## Ti2GeN in R-3m
LDA results
lowest optical phonon at the zone centre (negative if imaginary): 124.8 cm⁻¹

## tetragonal NbPtAl₂ in P4/mmm, under uniaxial strain of +1.5% in the [001] direction
HSE06 results
calculated band gap: 0.0 eV

## monoclinic Al₃Ga₂NPAs₃ in Cm
GW (G0W0 from HSE06) results
calculated band gap: 1.6 eV

## Rb2Na2SeTe in P4mm
PET-OMAD-S (machine-learned potential) results
bulk modulus: 18 GPa

## trigonal SrInGeH in P3m1
LDA results
volume: 20 Å³ per atom

## CN in Pnnm, +0.8% biaxial strain in the (010) plane
MACE-MPA-0 (machine-learned potential) results
energy relative to the unstrained cell: 2.040 meV/atom
mean in-plane stress, positive in tension: 6.446 GPa

## cubic ordered Mg₀.₂₅Hg₀.₇₅Se in P4̄3m
r2SCAN+rVV10 results
volume: 28 Å³ per atom

## Cu4Sn2S2TeSe3 in P1
HSE06 results
formation energy: -0.4 eV per atom

## AgLiSn2Br6 in R3
r²SCAN results
static dielectric constant: 13

## orthorhombic W₃Mo₆MnCr₂ in Imm2
LDA results
density of states within about 0.4 eV of the Fermi level: 0.806 states/eV per atom

## monoclinic BaSrMo₂O₈ in Pm, +0.8% equibiaxial strain in (100)
r²SCAN results
calculated band gap: 4.3 eV
observed: BaSrMo2O8 (alloy, I41/a): band gap 4.71 eV (nanostructure, UV-visible absorption)

## tetragonal Al₂TeSe₄ in I4/m, at a pressure of 0.5 GPa
r²SCAN results
change in volume: -2.341 %

## MgLi2SiTe4 in I-42m
PET-OMat-S (machine-learned potential) results
lowest optical phonon at the zone centre (negative if imaginary): 50.55 cm⁻¹

## Zr2Pt2GaAl in P-6m2
MACE-MPA-0 (machine-learned potential) results
shear modulus (Hill average): 48.69 GPa
Young's modulus (Hill average): 130.4 GPa
elastic constant C11: 254.7 GPa
elastic constant C12: 140.4 GPa
elastic constant C13: 94.10 GPa
elastic constant C33: 137.7 GPa

## tetragonal CdTe (cadmium telluride) in P4₂/mnm
r²SCAN results
remark: doubtful
static dielectric constant: 10
observed: CdTe (zincblende, F-43m): static permittivity 10.2 (300 K)

## CrB-type tungsten monoboride
HSE06 results
density of states within about 0.2 eV of the Fermi level: 0.300 states/eV per atom
mean Fermi velocity: 8.548 10⁵ m/s

## kusachiite (copper bismuth oxide)
mBEEF results
remark: not the ground state
net magnetic moment: 0.1 μB per atom

## Sc2ZnSnO6 in R3
evGW0@r2SCAN results
calculated band gap: 5.4 eV

## TiZrSnS6 in Cm
HSE06+D3(BJ) results
volume: 21 Å³ per atom

## rhombohedral ordered GeSe₀.₅Te₀.₅ in R3m, under uniaxial strain of +3% in the [11̄00] direction
r2SCAN+rVV10 results
lowest optical phonon at the zone centre (negative if imaginary): 51.44 cm⁻¹

## Ga2O in P63mc
PBEsol results
density of states within about 0.2 eV of the Fermi level: 0.149 states/eV per atom

## InAl2P3 in P3m1, at 3 GPa
MVS results
calculated smallest direct gap: 3.064 eV

## orthorhombic PbLaAgSeTe₂ in Cmcm
HSE06 results
lowest optical phonon at the zone centre (negative if imaginary): -30.16 cm⁻¹

## Bi6WO12 in R-3
SevenNet-0 (machine-learned potential) results
volume: 16 Å³ per atom